First-principles data

r2SCAN+rVV10 run on triclinic Pb2Se4H2 (P1) finished: atomic volume = 24.9 Å³/atom
r2SCAN run on orthorhombic In5Sr6 (Immm) finished: atomic volume = 36.4 Å³/atom
r2SCAN run on monoclinic TlCdO5As (C2/c) finished: atomic volume = 14.0 Å³/atom
r2SCAN run on Ni3Mn3S8 (R-3m) finished: atomic volume = 16.1 Å³/atom
r2SCAN run on Y2PtAg (P21/m) finished: atomic volume = 23.2 Å³/atom
r2SCAN run on monoclinic AgCs5F (C2/c) finished: atomic volume = 81.2 Å³/atom
r2SCAN run on tetragonal Al5RhTi (P4/mmm) finished: atomic volume = 16.0 Å³/atom
r2SCAN run on tetragonal Ir4Rh5 (I4/mmm) finished: atomic volume = 13.9 Å³/atom
r2SCAN+U run on Mn2(SO3)(OH)2 (Pnma) finished: atomic volume = 10.9 Å³/atom [experimental value: volume 10.96 Å³/atom (293 K, diffraction)]
r2SCAN run on orthorhombic In4NiEu (Cmcm) finished: atomic volume = 22.7 Å³/atom
r2SCAN run on Ag4CuSn3Se8 (C2/m) finished: atomic volume = 22.2 Å³/atom
r2SCAN+rVV10 run on CsK3In2Cl6 (C2/m) finished: atomic volume = 32.7 Å³/atom
r2SCAN run on MoPd3 (Pmmn) finished: atomic volume = 14.8 Å³/atom
r2SCAN run on triclinic La2W2O13Te2 (P-1) finished: atomic volume = 14.4 Å³/atom
r2SCAN+rVV10 run on CsNb4Br11 (Pmma) finished: atomic volume = 27.1 Å³/atom [experimental value: volume 27.29 Å³/atom (diffraction)]
r2SCAN+rVV10 run on Rb2Pu2VSe6 (C2/m) finished: atomic volume = 30.8 Å³/atom
r2SCAN run on rhombohedral Pt7Eu3B2 (R-3m) finished: atomic volume = 17.0 Å³/atom [experimental value: volume 16.95 Å³/atom (293 K, diffraction)]
r2SCAN run on trigonal AgRh2Sr6 (P-31m) finished: atomic volume = 38.9 Å³/atom
r2SCAN run on orthorhombic In2ZnAu2 (Pmmn) finished: atomic volume = 20.4 Å³/atom
r2SCAN+U run on monoclinic AmMn4La3O12 (Pm) finished: atomic volume = 12.1 Å³/atom
r2SCAN run on hexagonal PdCeSi (P63/mmc) finished: atomic volume = 21.3 Å³/atom
r2SCAN run on monoclinic GaNiBa (P21/c) finished: atomic volume = 25.4 Å³/atom
r2SCAN+rVV10 run on monoclinic Pu2TlK3Se6 (C2/m) finished: atomic volume = 30.4 Å³/atom
r2SCAN run on monoclinic Zn3PtSc6 (P21/m) finished: atomic volume = 19.4 Å³/atom